When Fe₇Si₃O₁₀(OH)₈ (#1) is calculated with r²SCAN+U+rVV10, the bulk modulus K is 77 GPa.
When Nb3Ir2B4 (Immm) is calculated with r²SCAN, the bulk modulus K is 293 GPa.
When NaIrBi (#139) is calculated with r²SCAN+rVV10, the bulk modulus K is 50 GPa.
We ran r²SCAN on Ba4Nb12O19 (Pmmm) and found that its bulk modulus K is 195 GPa.
We ran r²SCAN on MgAl2SnO6 (R3) and found that its bulk modulus K is 209 GPa.
When TbZnAsO (#129) is calculated with r²SCAN, the bulk modulus K is 84 GPa.
When MgRh2Pb2 (P-3m1) is calculated with r²SCAN, the bulk modulus K is 99 GPa.
When CaC₂-II (#15) is calculated with r²SCAN, the bulk modulus K is 56 GPa. Measurements on CaC2 (CaC2-I, tetragonal, I4/mmm) find a bulk modulus of 62 GPa (powder, in situ high-pressure XRD).